DFT results

Calculations on Mo3Se6Te2W (space group P3m1) (-1% axial strain in the [1-100] direction) with rev-vdW-DF2 yield an average volume per atom of 21.5 Å³/atom.

Calculations on N4Nb3Zr (space group R-3m) (external pressure of 6 GPa) with DFT-PBE (remark: doubtful) yield a mean density of states in a window of roughly ±0.2 eV centred on EF of 0.449 states/eV per atom.

Calculations on As2CdFeNa2 (space group P-4m2) (FM state) with DFT-PBE yield a net spin moment of 0.58 μ_B/atom.

Calculations on Al2GaN4Sc (space group Pm) with revPBE yield a CBM effective mass of 0.32 m₀.

With DFT-PBE, we obtain for Ge2NbSi2Ti (space group F222) a ρ of 6.160 g/cm^3, an avg. NN distance rNN of 2.595 Å, an a-axis length of 4.941 Å, a cell length b of 8.541 Å, a lattice constant c of 8.743 Å and an average of the 10 shortest interatomic distances from the Nb site of 2.764 Å.

Calculations on LiNaO4Ta2 (space group P-3m1) ((0001) in-plane biaxial strain of -0.8%) with DFT-PBE yield an a-axis length of 2.918 Å, a lattice constant c of 11.20 Å, a ρ of 9.170 g/cm^3, an avg. NN distance rNN of 2.165 Å, a distance from tantalum to the closest atom in its first coordination shell of 2.151 Å and a longest center-to-vertex distance in the Ta coordination polyhedron of 2.155 Å.

With optB86b-vdW, we obtain for InBNP (space group P-6m2) (remark: doubtful) a hole effective mass (harmonic mean over directions) of 0.253 m₀.

Calculations on Ba2O6TiZr (space group P4/mmm) with RPBE yield a theoretical minimum direct band gap of 2.395 eV.

With MACE-MPA-0 (machine-learned potential), we obtain for Mo2N3Nb (space group P-6) (-1.5% axial strain in the [0001] direction) a strain energy per atom of 2.024 meV/atom and a σ_uniaxial (tensile > 0) of -3.847 GPa.

With DFT-PBEsol, we obtain for AgMn3Ni2P3 (space group Amm2) ((001) in-plane biaxial strain of -0.8%) an average volume per atom of 11.9 Å³/atom.

Calculations on Mn2HfTiO6 (space group R3) (+1% biaxial strain in the (0001) plane) with hybrid DFT (HSE06) yield a net spin moment of 0.00 μ_B/atom.

With DFT (r2SCAN), we obtain for Pb2ZrSnO6 (space group R3m) an average volume per atom of 14.2 Å³/atom.

Calculations on Ba2Sb (space group I4/mmm) with r2SCAN+rVV10 yield a mean density of states in a window of roughly ±0.2 eV centred on EF of 0.484 states/eV per atom.

With DFT-PBE, we obtain for RhCo (space group P-3m1) (-0.5% uniaxial strain along [11-20]) an a-axis length of 2.653 Å, a lattice constant c of 8.398 Å, a ρ of 10.53 g/cm^3, an avg. NN distance rNN of 2.522 Å, a distance from rhodium to the closest atom in its first coordination shell of 2.587 Å and a longest center-to-vertex distance in the Rh coordination polyhedron of 2.763 Å.

Calculations on GaN3ScY (space group P3m1) (with the lattice vectors of YScAlN3) with DFT-PBE yield an avg. NN distance rNN of 2.235 Å and an average of the 6 shortest interatomic distances from the Ga site of 2.195 Å.

With RPBE, we obtain for C2N3Nb3Zr2 (space group I4mm) ((100) in-plane biaxial strain of +3%) a mean density of states in a window of roughly ±0.2 eV centred on EF of 0.380 states/eV per atom.

Calculations on ordered GeS1.5Se0.5 (space group P3m1) with optB88-vdW yield a formation energy per atom of -0.26 eV atom⁻¹.

Calculations on HfO4W (space group P4/mmm) with WC yield a mean density of states in a window of roughly ±0.2 eV centred on EF of 0.684 states/eV per atom.

Calculations on O6Pb2SnTi (space group Pmm2) ((100) in-plane biaxial strain of +2%) with DFT-PBEsol (remark: doubtful) yield a hole effective mass (harmonic mean over directions) of 0.630 m₀.

With MACE-MPA-0 (machine-learned potential), we obtain for Fe2GeO6Sr (space group P4/mmm) (external pressure of 2 GPa) an average volume per atom of 11.6 Å³/atom.

Calculations on ordered WSe1.5Te0.5 (space group P-3m1) (P-3m1-ordered, unlike-pair fraction 5%) with PET-OMat-S+D3(BJ) (machine-learned potential) yield a formation energy per atom of -0.41 eV atom⁻¹.

Calculations on a freestanding sheet of HfPtSSe3 with hybrid DFT (HSE06) yield a theoretical Eg of 1.27 eV.

With DFT-PBEsol, we obtain for bcc iron (space group Im-3m) a Debye temperature from elastic constants of 511.1 K. In experiments on Fe (Im-3m), the Debye temperature is 470 K (α).

With PBE+D3(BJ), we obtain for Sb2Te3 (antimony telluride) (space group Pnma) (+3% biaxial (100) strain at constant perpendicular cell length) (remark: doubtful) a hole effective mass (harmonic mean over directions) of 0.411 m₀. As measured, unstrained Sb2Te3 (R-3m) has a hole mass of 0.34 m_e (lower valence band, pocket principal axis m2).

With rev-vdW-DF2, we obtain for Ni2OSBr2 (space group Pmm2) (at 4.5 GPa) an average volume per atom of 16.8 Å³/atom.

With DFT-PBEsol, we obtain for Ta2O5 (tantalum pentoxide) (space group C2/m) (-0.8% axial strain in the [010] direction) a strain energy per atom of 0.149 meV/atom and a σ_uniaxial (tensile > 0) of -0.527 GPa.

Calculations on ordered Sc0.6In0.4N (space group R-3m) (-2% axial strain in the [0001] direction) with PET-OMAD-S+D3(BJ) (machine-learned potential) yield a strain energy per atom of 4.792 meV/atom and a σ_uniaxial (tensile > 0) of -6.611 GPa.

Calculations on Al2Co2Ti (space group I4/mmm) (+2% biaxial (001) strain at constant perpendicular cell length) with DFT-PBE yield an avg. NN distance rNN of 2.561 Å, a distance from cobalt to the closest atom in its first coordination shell of 2.451 Å and a longest center-to-vertex distance in the Co coordination polyhedron of 2.930 Å.

With DFT (r2SCAN), we obtain for LiRh2Si2 (space group P4/mbm) an a-axis length of 6.989 Å, a lattice constant c of 2.738 Å, a ρ of 6.679 g/cm^3 and an avg. NN distance rNN of 2.493 Å. As measured, it has a = 6.981, c = 2.746 Å (X-ray diffraction).

Calculations on Cr2TiS4 (space group C2/m) (+2% uniaxial strain along [001]) with DFT-PBEsol yield an a-axis length of 12.56 Å, a cell length b of 3.366 Å, a lattice constant c of 6.102 Å, a ρ of 4.118 g/cm^3, an avg. NN distance rNN of 2.368 Å and a distance from sulfur to the closest atom in its first coordination shell of 2.327 Å.

With DFT (LDA), we obtain for In2LaN3 (space group P-3m1) (P3m1-ordered, unlike-pair fraction 33%) (remark: doubtful: it includes the strain energy of another functional's geometry) a total energy with respect to the P-3m1 configuration with 33% unlike-atom pairs of 3.158 meV/atom.

With DFT-PBE, we obtain for cubic perovskite lead metastannate (remark: doubtful) an average volume per atom of 14.1 Å³/atom. When PbSnO3 (Fd-3m) is measured, the volume is 15.39 Å³/atom (diffraction).